Compound; Space group; Case; Theory; Cell volume per atom [Å3/atom]; experiment
tetragonal Ti3TaIn2; No. 123; at 5 GPa; PBEsol; 17.4; -
trigonal Ti6Al2N; No. 164; -; PBEsol; 14.8; -
trigonal ZrTi4NbN6; No. 156; -; PET-OMAD-S (machine-learned potential); 9.9; -
RhPt5; C2/m; +1.2% uniaxial strain along [100]; optPBE-vdW; 15.6; -
trigonal CdHgS2; No. 156; -; PET-OMat-S (machine-learned potential); 26.6; -
triclinic MgCdAg2Sc2Te6; No. 1; -; PET-OMat-S (machine-learned potential); 34.9; -
rhombohedral CdZn3S2Te2; No. 160; -; PET-OMAD-S+D3(BJ) (machine-learned potential); 23.9; -
cubic Ca2AgAs; No. 225; -; PBEsol+D3; 22.7; -
tetragonal Ti3WIn2; No. 123; -; r2SCAN+SOC; 17.9; -
cubic TaSTe; No. 216; -; PET-OMAD-S (machine-learned potential); 23.5; -
trigonal MgTlO6I; No. 149; -; r2SCAN; 12.1; -
2H-WSe2; P63/mmc; -; rev-vdW-DF2; 20.6; volume = 20.15 Å³/atom (diffraction)
orthorhombic In4AlP3Sb2; No. 44; at 4 GPa; SevenNet-0 (machine-learned potential); 26.9; -
tetragonal La2C; No. 123; -; PBEsol; 25.1; -
alpha-Bi2O3; No. 14; -; r2SCAN; 16.7; volume = 16.51 Å³/atom (diffraction)
ZrTiGe2Sb2; P4mm; -; rSCAN; 19.9; -